Simulation summary

BeCN2 (I-42d) by evGW0@PBEsol → theoretical lowest direct bandgap 7.053 eV
Sr2CaPbTe4 (P2/m), +1.5% strain along the [001] axis, no transverse cell relaxation by GGA-PBEsol → theoretical lowest direct bandgap 1.933 eV
tetragonal lanthanum vanadate (I4_1/amd), uniaxial [001] strain of +1% by HSE → theoretical lowest direct bandgap 4.564 eV
MgLuNO (P4/mmm), in the unit cell of MgScNO by HSE → theoretical lowest direct bandgap 1.540 eV
Sn3S2Se4 (P3m1) by GGA-PBEsol → theoretical lowest direct bandgap 0.625 eV
Cu2ZnSiSe2Te2 (Fmm2), uniaxial [001] strain of +2% by HISS → theoretical lowest direct bandgap 1.373 eV, energy relative to the unstrained structure 1.578 meV/atom, tension-positive uniaxial stress 1.084 GPa
In2GaAlAs4 (P3m1), on the lattice of In2GaAlP4 by HSE → theoretical lowest direct bandgap 1.042 eV
Mg2Al2S2Se3 (P-3m1), uniaxial [1-100] strain of -1.5% by HSE06+D3 → theoretical lowest direct bandgap 2.452 eV, energy relative to the unstrained structure 1.499 meV/atom, tension-positive uniaxial stress -1.423 GPa
BeCdO2 (Pmn2_1) by PBEsol+D3(BJ)-ATM → theoretical lowest direct bandgap 1.398 eV
B6O (R-3m), at 6 GPa by PBEsol+D3(BJ) → theoretical lowest direct bandgap 1.951 eV
Rb3HCl2 (P-3m1) by GAM → theoretical lowest direct bandgap 3.538 eV
shcherbinaite (vanadium(V) oxide), uniaxial [010] strain of +3% by HSE (remark: doubtful: it relaxed to a cell whose proportions differ from the given one's by over 8%) → theoretical lowest direct bandgap 4.048 eV, energy relative to the unstrained structure 3.986 meV/atom, tension-positive uniaxial stress 3.140 GPa; vs experiment: unstrained V2O5 (Pmmn): smallest direct gap = 2.3 eV (powder, diffuse reflectance)
NaPtPS4 (I4/mcm), at a pressure of 0.5 GPa by DFT-LDA → theoretical lowest direct bandgap 1.550 eV
mercury sulfide (Pmmn), in the unit cell of HgSe by HSE → theoretical lowest direct bandgap 0.820 eV; vs experiment: unstrained HgS (cinnabar (alpha), P3121): band gap = 2.1 eV (direct)
ordered Sr0.5Ca0.5Te (P4/mmm) by M11 → theoretical lowest direct bandgap 6.752 eV
Ga7Sb5As2 (R3m) by HSE → theoretical lowest direct bandgap 0.179 eV
ordered In0.2Al0.8P (I-4) by DD-r2SCANH → theoretical lowest direct bandgap 3.068 eV
Be2Zn2TeSe3 (Pm), (100) biaxial strain, ε = -1% by HSE → theoretical lowest direct bandgap 2.329 eV, energy relative to the unstrained structure 2.045 meV/atom, average in-plane stress (σ_xx + σ_yy)/2 (tensile > 0) -1.493 GPa
CdHgBe2Te4 (P3m1) by HSE → theoretical lowest direct bandgap 1.363 eV
Cu2ZnI4 (I-42m) by r2SCAN+D3(BJ) → theoretical lowest direct bandgap 2.182 eV; vs experiment: Cu2ZnI4 (I-42m): band gap = 3.1 eV (film, optical absorption)
ZrSiC2 (P3m1), at a pressure of 10 GPa by DFT-LDA → theoretical lowest direct bandgap 0.873 eV
CsRbNa2S2 (P4mm) by r²SCAN → theoretical lowest direct bandgap 3.057 eV
Al2NP (Pmn2_1) by HSE → theoretical lowest direct bandgap 1.103 eV
stannite Cu2ZnGeS4 (I-42m), -0.5% biaxial strain in the (001) plane by M05-2X → theoretical lowest direct bandgap 4.492 eV; vs experiment: unstrained Cu2ZnGeS4 (stannite, I-42m): band gap = 2.25 eV (300 K, direct)
ScInAl2N4 (P-4m2), at a pressure of 5 GPa by r2SCAN+rVV10 → theoretical lowest direct bandgap 2.626 eV
CsRbGeCl4 (I4mm) by GLLB-SC → theoretical lowest direct bandgap 2.781 eV
Cd4S2SeTe (P-4m2) by HSE → theoretical lowest direct bandgap 1.362 eV
Ba2GaTaO6 (Fm-3m) by GW (G0W0 from HSE06) → theoretical lowest direct bandgap 6.074 eV
LuRhH6 (R-3m) by PBEsol+SOC → theoretical lowest direct bandgap 1.608 eV
WMo2S2Se4 (Cm), uniaxial [010] strain of +2.4% by optB88-vdW → theoretical lowest direct bandgap 1.221 eV
KSbTe2 (C2/c) by HSE → theoretical lowest direct bandgap 1.570 eV
HfZr2S2Se4 (P3m1) by DFT-LDA → theoretical lowest direct bandgap 0.839 eV